DFT results

When BaZnSi (P6_3/mmc, no. 194) is calculated with HSE06, the density is 4.70 g/cm3 and the E_hull (compound itself excluded from the hull) is -47 meV per atom. We ran r²SCAN on URhPtGaGe (P4/nmm, no. 129) and found that its net magnetic moment μ is 0.00 μB per atom. We ran r²SCAN on SrMnGa2Ge (P4/nmm, no. 129) and found that its net magnetic moment μ is 0.00 μB per atom. We ran r2SCAN+U on Fe2AlO4 (Imma, no. 74) and found that its ΔE_f is -2.20 eV atom⁻¹. When K2NiSiSe4 (P1, no. 1) is calculated with r2SCAN+rVV10, the net magnetic moment μ is 0.00 μB per atom. We ran HSE06 on RbAsF6 (rubidium hexafluoroarsenate) (R-3, no. 148) and found that its cell volume per atom is 16.4 A^3/atom. When BeSO4·4H2O (I-4c2) is calculated with r2SCAN+rVV10, the density is 1.76 g/cm3 and the E_coh per atom is 4.10 eV atom⁻¹. In the lab, it shows a density of 1.713 g/cm³ (tetragonal, 283.65 K). When LiSrAgTe2 (P3m1, no. 156) is calculated with r2SCAN+rVV10, the density is 5.30 g/cm3, the E_hull (compound itself excluded from the hull) is 7 meV per atom and the E_coh per atom is 3.54 eV atom⁻¹. We ran r2SCAN+rVV10 on PbYO2Br (I4mm, no. 107) and found that its calculated energy band gap is 3.50 eV. We ran r²SCAN on NbVInC (P-3m1) and found that its density is 7.68 g/cm3, its E_hull (compound itself excluded from the hull) is 18 meV per atom, its E_coh per atom is 5.74 eV atom⁻¹ and its N(E_F) is 0.66 per eV per atom. We ran r²SCAN on MnTcI2Br4 (C2, no. 5) and found that its magnetic polarization (J = μ_0M) from r2SCAN is 0.00 T. When V4Os2BeSi (P1) is calculated with r²SCAN, the net magnetic moment μ is 0.00 μB per atom. When SmNi3Sn2 (P-62m) is calculated with GGA-PBE (remark: 4f moments left out), the net magnetic moment μ is 0.00 μB per atom. We ran r²SCAN on VMnB8 (P2/m, no. 10) and found that its maximum local moment m_max is 0.56 μ_B, its μ_0M_s is 0.00 T, its absolute spin polarisation at the Fermi level is 0.0 % and its energy change from FM to the most stable non-FM ordering is -6 meV per magnetic atom. We ran r²SCAN on La3Pt4Ge4 (Immm) and found that its cell volume per atom is 21.6 A^3/atom. We ran HSEsol on zinc-blende cadmium sulphide (F-43m, no. 216) and found that its ΔE_f is -0.76 eV atom⁻¹. As measured, it has a formation enthalpy of -148 kJ/mol (give or take 0.022, at 298 K, by oxide melt solution calorimetry). We ran PBE+U on NiFeO(AsO4) (C2/c, no. 15) and found that its density is 4.57 g/cm3. We ran r2SCANh on cubic perovskite silver niobate and found that its ΔE_f is -2.07 eV atom⁻¹. We ran r²SCAN on Y3Ni2Ge3Si (I4_1md, no. 109) and found that its net magnetic moment μ is 0.00 μB per atom. We ran r2SCAN+rVV10 on Li2ReI6 (R32, no. 155) and found that its density is 5.35 g/cm3, its E_hull (compound itself excluded from the hull) is 62 meV per atom and its E_coh per atom is 2.79 eV atom⁻¹. When Th2CoSi3 (P6/mmm) is calculated with r²SCAN, the incompressibility is 131 GPa. We ran r²SCAN on NaAsS2 (P21/c) and found that its net magnetic moment μ is 0.00 μB per atom. When KNbWO6 (Imma, no. 74) is calculated with r²SCAN, the ΔE_f is -2.58 eV atom⁻¹. When CuGaGe2As4 (Pmn2_1, no. 31) is calculated with r²SCAN, the ΔE_f is -0.15 eV atom⁻¹. We ran r2SCAN+U on BaFeTeO6 (P312) and found that its calculated direct band gap is 0.51 eV. We ran r²SCAN on CsKCrI5 (P4_2mc, no. 105) and found that its maximum local moment m_max is 3.01 μ_B, its μ_0M_s is 0.09 T and its energy change from FM to the most stable non-FM ordering is 1 meV per magnetic atom. We ran r2SCAN+rVV10 on Tl2Cu2MgO4 (I4/mmm) and found that its cell volume per atom is 16.4 A^3/atom. We ran HSEsol on ZnBe2Pt2S5 (I-4m2, no. 119) and found that its ΔE_f is -0.92 eV atom⁻¹. We ran r²SCAN on Mg2OsIr3 (P6_3/mmc, no. 194) (NM calculation) and found that its cell volume per atom is 16.1 A^3/atom. When ordered FrI0.6Br0.2Cl0.2 (R3m, no. 160) is calculated with r2SCAN+rVV10, the density is 5.93 g/cm3 and the E_hull (compound itself excluded from the hull) is 21 meV per atom. We ran r2SCAN+rVV10 on BaBiAuO2 (Cmcm) and found that its net magnetic moment μ is 0.00 μB per atom. We ran r2SCAN+U on Sc2O3 (scandia) (R-3c, no. 167) and found that its calculated direct band gap is 4.86 eV. Experimentally, Sc2O3 (cubic, Ia-3) has a band gap of 6.0 eV.